| Formula | Symmetry | System | Theory | Remark | Result | experiment |
|---|---|---|---|---|---|---|
| ordered Ba0.5Sr0.5Cl2(11-20) surface | R-3m, #166 | 7.5 Å thick film | HSE06 | - | electron affinity 1.2 eV | - |
| Sc4BiSe3 | Fmmm, #69 | - | HSE06 | - | calculated band gap 0.0 eV | - |
| B5P2AsSb2(100) surface | C2, #5 | 7.7 Å thick film | SG4 | - | surface energy 1.8 J/m2 | - |
| RbClF | I4/mmm, #139 | - | vdW-DF-cx | - | bulk modulus 25 GPa | - |
| PtSTe | P21/m | - | GGA-PBEsol | - | lattice constant a 5.025 Å; lattice constant b 3.828 Å; lattice constant c 6.585 Å | - |
| ScRuNiSi2 | I-4m2, #119 | - | HSE12s | - | calculated band gap 0.0 eV | - |
| Ca2Ag | Pnma, #62 | - | GGA-PBEsol | - | elastic Debye temperature 195.7 K | - |
| MgTi2Nb | P4/mmm, #123 | vanadium atom occupying a titanium lattice site, site fraction 1/16 | PET-MAD-S 1.6 (machine-learned potential) | doubtful: it relaxed to a cell whose proportions differ from the given one's by over 8% | substitution energy 0.3 eV | - |
| Ti4Mo | I4/m, #87 | - | HISS | - | density of states within about 0.2 eV of the Fermi level 1.029 states/eV per atom | - |
| SrRhSn | P4/nmm, #129 | - | HSE06 | - | density of states within about 0.4 eV of the Fermi level 0.540 states/eV per atom | - |
| Pd13Cu3 | Amm2, #38 | neutral antisite palladium on the copper sublattice (next to 2 Cu and 10 Pd), 32-atom simulation cell, Pd-rich chemical potentials | GGA-PBEsol | - | formation energy 0.0 eV | - |
| LaPtPdIn | P-6m2, #187 | gold atom occupying a platinum lattice site, site fraction 1/8 | GGA-PBEsol | - | density of states within about 0.4 eV of the Fermi level 0.504 states/eV per atom | - |
| Li4CuCl5 | R3m, #160 | - | PET-OMat-S+D3(BJ) (machine-learned potential) | - | shear modulus (Hill average) 8.79 GPa; Young's modulus (Hill average) 24.26 GPa; elastic constant C11 49.66 GPa; elastic constant C12 29.02 GPa; elastic constant C13 23.61 GPa; elastic constant C33 50.17 GPa | - |
| CaAg2In5 | Immm, #71 | - | GGA-PBEsol | - | density of states within about 0.4 eV of the Fermi level 0.318 states/eV per atom | - |
| Ta2MoGa(110) surface | P4/mmm, #123 | 9.4 Å thick film | rMS-RPBEl | doubtful: it includes the strain energy of another functional's geometry | surface energy 2.1 J/m2 | - |
| Au2SnSb2 | R-3m, #166 | - | PET-OMat-S (machine-learned potential) | - | lowest optical phonon at the zone centre (negative if imaginary) 57.93 cm⁻¹ | - |
| Mo2RhNi | Pmmm, #47 | - | GGA-PBEsol | - | volume 14 Å³/atom | - |
| Sc6OsTe2 | P-62m, #189 | bromine atom occupying a tellurium lattice site, site fraction 1/6 | r²SCAN | - | density of states within about 0.4 eV of the Fermi level 0.872 states/eV per atom | - |
| YbNiSb | F-43m, #216 | - | AM05 | 4f moments left out | density of states within about 0.4 eV of the Fermi level 0.935 states/eV per atom; largest spin moment on one atom 0.000 μB | - |
| IrSnSe | P21/c | (010) surface, 9.5 Å film | GGA-PBEsol | - | surface energy 1.3 J/m2 | - |
| Ba2Cu2HfS5 | C2/m, #12 | - | HISS | - | calculated band gap 1.4 eV | - |
| LiLa2FeO6 | R-3 | neutral Fe-on-Li antisite, 40-atom cell | r²SCAN | not the ground state | net spin moment of the cell 17 μB; largest spin moment on one atom 3.033 μB | - |
| corundum-type Ti2O3 | R-3c, #167 | - | MS1 | - | volume 11 Å³/atom | volume = 10.53 Å³/atom (diffraction) |
| NaIn2GaI4 | P2/m, #10 | neutral antisite sodium on the gallium sublattice, 32-atom supercell, referenced to the pure elements | HSE06 | doubtful: it includes the strain energy of another functional's geometry | formation energy -2.1 eV | - |
| SrCa5O6 | C2/m, #12 | - | MACE-MPA-0 (machine-learned potential) | - | lowest optical phonon at the zone centre (negative if imaginary) 144.7 cm⁻¹ | - |
| YNiSiN(100) surface | P4/nmm, #129 | 7.2 Å thick film | HSE06 | doubtful: it includes the strain energy of another functional's geometry | surface energy 1.7 J/m2 | - |
| BaMg6Zn4 | P-6m2, #187 | - | r²SCAN | doubtful | density of states within about 0.4 eV of the Fermi level 0.369 states/eV per atom | - |
| Ti2Ni2Cu2InAl | P-4m2, #115 | tungsten atom occupying a titanium lattice site (14-fold site), site fraction 1/8 | r2SCAN+SOC | doubtful: it includes the strain energy of another functional's geometry | substitution energy 2.0 eV | - |
| La2IrGe3 | Fmmm, #69 | - | GGA-PBEsol | - | density of states within about 0.4 eV of the Fermi level 0.475 states/eV per atom | - |
| SiS2 | - | Ga substituting for Si in a sheet, 4.17% Ga | HISS | - | calculated widest gap near the Fermi level 2.291 eV; net spin moment of the cell 1 μB; largest spin moment on one atom 0.183 μB | - |
| TiSnS4 | P222_1, #17 | aluminum atom occupying a tin lattice site, site fraction 1/4 | r²SCAN | - | lattice constant a 5.645 Å; lattice constant b 10.10 Å; lattice constant c 5.587 Å; mean distance from the doped site to its 4 nearest neighbours 2.244 Å; change in volume per atom -1.588 % | - |
| HfMoSi4 | P4/mmm, #123 | neutral molybdenum vacancy defect, 24-atom supercell, referenced to the pure elements | LAK | doubtful: it includes the strain energy of another functional's geometry | formation energy 4.5 eV | - |